DFT results

r2SCAN meta-GGA predicts that rutile-type zirconia in P4_2/mnm has a volume per atom of 12.8 Å³ per atom. In experiments on ZrO2 (P21/c), the volume is 11.70 Å³/atom (diffraction).

r2SCAN meta-GGA predicts that Pt3Si in I4/mcm has a volume per atom of 14.7 Å³ per atom.

r2SCAN+rVV10 gives K4AgCl5 in I4 a volume per atom of 28.1 Å³ per atom.

r2SCAN+rVV10 gives trigonal BaBi2Mg2 in P-3m1 a volume per atom of 33.7 Å³ per atom. In experiments on it, the volume is 33.63 Å³/atom (diffraction).

HSE06 hybrid DFT gives α-magnesium hydride a volume per atom of 10.1 Å³ per atom. When it is measured, the volume is 10.27 Å³/atom (diffraction).

rev-vdW-DF2 gives rhombohedral Bi2Po2Te in R-3m a volume per atom of 36.3 Å³ per atom.

r2SCAN meta-GGA gives tetragonal AuCu4KS2 in P4/mmm a volume per atom of 18.4 Å³ per atom.

optB86b-vdW gives rhombohedral SiBr3 (hexabromodisilane) in R-3 a volume per atom of 33.1 Å³ per atom. In the lab, SiBr3 (C2/m) shows a volume of 33.76 Å³/atom (173 K, diffraction).

r2SCAN+rVV10 gives cubic CdTeZr2 in Fm-3m a volume per atom of 21.8 Å³ per atom.

vdW-DF-cx gives orthorhombic AuBr (gold(I) bromide) in Cmme a volume per atom of 27.5 Å³ per atom. Experiment gives AuBr (I41/amd) a volume of 27.85 Å³/atom (diffraction).

r2SCAN+rVV10 gives rhombohedral AgAsSe2 in R-3m a volume per atom of 21.1 Å³ per atom. In experiments on AgAsSe2 (R-3m), the volume is 22.54 Å³/atom (diffraction).

r2SCAN meta-GGA gives hexagonal BLa3O9W in P6_3 a volume per atom of 13.6 Å³ per atom. Experimentally, it has a volume of 13.25 Å³/atom (diffraction).

r2SCAN meta-GGA predicts that hexagonal AgB4Li2Mo in P-6m2 has a volume per atom of 10.7 Å³ per atom.

DFT (PBEsol) gives CaPb4Er4S11 in C2/m a volume per atom of 23.9 Å³ per atom.

r2SCAN+rVV10 predicts that GeCl2 in R-3 has a volume per atom of 27.8 Å³ per atom.

r2SCAN+rVV10 gives orthorhombic Ca7In2N2Tl in Cmmm a volume per atom of 24.2 Å³ per atom.